PBEsol predicts that Fe₃MnLa₄Si₄ in P4̄m2 (+3% biaxial strain in the (110) plane) has a lattice constant a of 4.102 Å, a lattice constant c of 14.45 Å, a density of 6.088 g/cm³, a mean distance to the nearest neighbour of 2.559 Å, a shortest distance from Fe to its first shell of neighbours of 2.325 Å and a longest distance from Fe to its first shell of neighbours of 2.342 Å.
PBE gives TiSnPb₂O₆ in Pmm2 a hole mass (harmonic mean over directions) of 0.572 m_e.
r²SCAN gives TiSnSr₂O₆ in I4/m a volume of 12.6 Å³ per atom.
SevenNet-l3i5 (machine-learned potential) predicts that ordered Hf₀.₂₅Ti₀.₇₅Si₂ in C222 (+2% biaxial strain in the (001) plane, other dimensions held) has an energy relative to the unstrained cell of 12.85 meV/atom and a mean in-plane stress, positive in tension of 6.654 GPa.
r²SCAN gives TiMo₂N₃ in P6̄m2 a calculated band gap of 0.00 eV.
MACE-MPA-0 (machine-learned potential) gives ScKPBr in R3m a shear modulus (Hill average) of 18.48 GPa, a Young's modulus (Hill average) of 47.49 GPa, an elastic constant C11 of 65.26 GPa, an elastic constant C12 of 24.95 GPa, an elastic constant C13 of 22.02 GPa and an elastic constant C33 of 62.70 GPa.
GW (G₀W₀@LDA) predicts that cubic perovskite HfSrO₃ has a calculated smallest direct gap of 6.178 eV. Experimentally, HfSrO3 (Pnma) has a band gap of 6.1 eV (film, spectroscopic ellipsometry).
PW91 gives CaNa₄CS in P6̄m2 a calculated band gap of 0.00 eV.
PBE predicts that Hf₂BiKO₆ in Amm2 (+1.6% biaxial strain in the (001) plane) has a calculated band gap of 3.35 eV.
SCAN predicts that ordered W₀.₅Mo₀.₅O₃ in P4/mmm (remark: doubtful: it includes the strain energy of another functional's geometry) has an energy of formation of -2.12 eV per atom.
PBE+D3(BJ) predicts that GaAgSSe in Pm (-2.25% biaxial strain in the (010) plane, other dimensions held) has a mean in-plane stress, positive in tension of -4.457 GPa.
PBE+U predicts that AgCu3V2F12 in Cmmm has a largest spin moment on one atom of 1.890 μB.
PBE predicts that TaAs₂ in I4/mmm has a volume of 17.0 Å³ per atom.
MACE-MPA-0 (machine-learned potential) predicts that ordered In₀.₅Ga₀.₅P₀.₅As₀.₅ in R3m has an energy of formation of -0.25 eV per atom.
HSE06 predicts that SnHfPb₂O₆ in P4/mmm has a calculated smallest direct gap of 3.599 eV.
HSE06 gives a two-dimensional structure of GeSe (-1% uniaxial strain in its plane, at right angles to a shortest lattice vector) an ionization potential of 4.40 eV.